According to DFT-HSE06, SrZnPF (P4/nmm) has a computed lowest direct bandgap of 1.72 eV, a ρ_calc of 4.58 g/cm3 and a decomposition energy ΔE_d (compound minus competing phases) of 6 meV per atom.
According to DFT-HSE06, zirconium(IV) oxide (ZrO2) (#11) has a computed lowest direct bandgap of 5.89 eV. As measured, ZrO2 (monoclinic, P21/c) has a smallest direct gap of 5.3 eV (electron energy loss spectroscopy).
According to DFT-HSE06, BaMgPF (P4/nmm) has a computed lowest direct bandgap of 2.46 eV.
At the DFT-HSE06 level, SiPCl (#156) shows a computed lowest direct bandgap of 3.55 eV.
According to DFT-HSE06, germanium(II) fluoride (GeF2) (#92) has a computed lowest direct bandgap of 5.62 eV.
According to DFT-HSE06, CsK2PdF5 (P4/mbm) has a computed lowest direct bandgap of 4.72 eV, a ρ_calc of 3.94 g/cm3 and a decomposition energy ΔE_d (compound minus competing phases) of 1 meV per atom.
At the DFT-HSE06 level, TlMoO2F3 (#4) shows a computed lowest direct bandgap of 3.92 eV and a bandgap calculated with spin–orbit coupling (SOC) of 3.91 eV.
According to DFT-HSE06, Rb2TaNbN4 (I-4) has a computed lowest direct bandgap of 3.29 eV.